orthorhombic F₈MoV in Amm2, orthorhombic by r2SCAN+U+rVV10 => net magnetic moment 0.00 μB per atom
triclinic Rb₄KBaMg₈Ga₈(NO)F₄₈·2H₂O in P1, triclinic, (1̄11)-oriented surface by r2SCAN => surface energy 0.49 J/m²
BaInReO6 in P-31c by r2SCANh => formation energy -2.09 eV per atom
orthorhombic CsCuPoTe₃ in P2₁2₁2₁, orthorhombic by r2SCAN+rVV10 => bulk modulus 19 GPa
hexagonal FeGa₂In₂NO₆ in P6₃mc, hexagonal by r2SCAN+U => bulk modulus 192 GPa
monoclinic HfO₃Zn in Pc, monoclinic by r2SCAN => formation energy -2.86 eV per atom
triclinic BiTe₂ in P1̄, triclinic, NSP calculation by r2SCAN+rVV10 => volume 34.7 Å³ per atom
CoAlB in Pmmn by r2SCAN => net magnetic moment 0.00 μB per atom
Al6WO12 in R-3 by r2SCAN => bulk modulus 261 GPa, shear modulus 171 GPa, Young's modulus 421 GPa
orthorhombic Bi₃RhTi in Cmmm, orthorhombic by r2SCAN+rVV10 => density 10.22 g/cm³, energy above competing phases 142 meV/atom, cohesive energy 3.90 eV/atom, states at Fermi level 0.47 per eV per atom
La2NiO4 in I4/mmm by r2SCAN => largest atomic moment 1.50 μB, magnetisation 0.00 T, lead of parallel spins over the best other order -208 meV per magnetic atom [measured: La2NiO4 (phase not stated): ordered moment = 1.68 μB (for Ni, neutron diffraction)]
rhombohedral Ni₃Pd₂ in R3̄m, rhombohedral by PBEsol => bulk modulus 212 GPa
tetragonal Ba₃O₅P₂Sc₂V₂ in I4/mmm, tetragonal by r2SCAN => formation energy -2.58 eV per atom
monoclinic GeNiO₅Ti in Cc, monoclinic by r2SCAN+U => calculated least direct gap 2.78 eV
tetragonal BaMn₂Sb₂ in I4/mmm, tetragonal by r2SCAN => bulk modulus 40 GPa
monoclinic Sc₃Si₈TiW₆ in P2₁, monoclinic by PBEsol => density 9.24 g/cm³, energy above competing phases 16 meV/atom, states at Fermi level 0.38 per eV per atom
orthorhombic CoCrGaMnN₄ in Pmn2₁, orthorhombic by r2SCAN => formation energy -0.46 eV per atom
rhombohedral CaMgTe₂ in R3̄m, rhombohedral by diffusion Monte Carlo on cohesion (with LDA's fixed nodes) => cohesive energy by diffusion Monte Carlo 3.56 eV per atom
hexagonal C₃Hf₄N₂ReTa₂ in P6₃/mmc, hexagonal, (0001)-oriented surface by r2SCAN => surface energy 2.79 J/m²
cubic Ac₆PbRb₂SnTe₆ in Fm3̄m, cubic by r2SCAN+rVV10 => formation energy -1.53 eV per atom
orthorhombic AlB₂Fe₂ in Pbam, orthorhombic by r2SCAN => bulk modulus 246 GPa [measured: AlB2Fe2 (Cmmm): bulk modulus = 162.4 GPa (298 K, mechanical resonance)]
monoclinic Co₂IrSn in P2₁/m, monoclinic by r2SCAN => net magnetic moment 0.00 μB per atom
Ni4Pd3Cu in P4mm by PBEsol+DMFT at 600 K with a fixed double counting => magnetic ions' share of the states at the poorer edge of the gap by DMFT, taken as 0 if there is no gap or a wide band sets it 0.00 %
orthorhombic FeGe₂Mn in Pmn2₁, orthorhombic by r2SCAN => formation energy -0.01 eV per atom
cubic BaO₃Zr in Pm3̄m, cubic by the RPA on formation and cohesion (on r2SCAN's orbitals) => cohesive energy by the RPA 6.61 eV per atom
CdTe in Pbca by HSE06+D3 => bulk modulus in HSE06 20 GPa, shear modulus in HSE06 12 GPa, Young's modulus in HSE06 29 GPa, mean sound speed 1.55 km/s, shear modulus of the softest plane and direction 9.5 GPa [measured: CdTe (F-43m): shear modulus = 13.9 GPa (polycrystal); CdTe (zincblende, F-43m): bulk modulus = 42 GPa (powder, high-pressure XRD), Young's modulus = 37 GPa]
monoclinic Al₂O₅Zn₂ in P2₁, monoclinic by r2SCAN => calculated least direct gap 1.62 eV
Y3BiO6 in Cmc21 by r2SCAN+rVV10 => net magnetic moment 0.00 μB per atom
orthorhombic CoHf₂O₅ in Cmc2₁, orthorhombic by r2SCAN+U => formation energy -3.09 eV per atom
hexagonal As₃S₆Sc in P6₃, hexagonal by r2SCAN+rVV10 => volume 25.8 Å³ per atom
tetragonal BCoNi in P4/mbm, tetragonal, (112)-oriented surface by r2SCAN => work function 4.64 eV
rhombohedral Fe₃HfNbRh in R3m, rhombohedral by r2SCAN => formation energy -0.24 eV per atom